Computed values

compound, symmetry, case, functional, result, measured
La7Ni9, "Pm-3m, cubic", -, r²SCAN, V/N 20.1 Å^3/atom, -
KNaRu3As3, P4mm, -, r2SCAN+rVV10, density 6.08 g/cm³; formation energy ΔE_cp relative to the most competing phases 27 meV atom⁻¹; cohesive energy E_c 4.35 eV per atom; density of states at the Fermi energy 0.37 per eV per atom, -
"HfO2: polar orthorhombic HfO2 with 1 N, 1 Zr and 1 H added, and 1 Hf and 1 O removed, structure 19762b", -, -, our DFT code (PBEsol), energy relative to the initial configuration -0.34 eV, -
"Cu on Cu(100) at +2% strain, at 280 K and 0.5 ML/s", -, -, VASP (PBE), terrace migration energy E_m 0.575 eV; downward interlayer diffusion barrier 0.671 eV; log10 island density (cm^-2) 13.41; uncovered seed fraction at 1 ML 26.6 %; fraction of atoms intermixed into the seed by exchange 0.0 %, -
LiCrGeO4, "Imma, orthorhombic", -, r2SCAN+U, V/N 9.9 Å^3/atom, -
Li3AlH6, R-3, -, r²SCAN, E_f -0.34 eV per atom, formation enthalpy = -311 kJ/mol (most negative of the experimental literature values in a review)
La5Ni6Si6, I4/mmm, "(001) surface, no spin", r2SCAN+rVV10, surface formation energy 0.58 J/m^2, -
CAN-structured GaPO4 molecular sieve under 8 bar at 290 K, -, "10% CF4 in N2, desorption at 0.02 bar", VASP (PBE-TS), delta loading 0.107 mmol/g; fraction released 11.7 %, -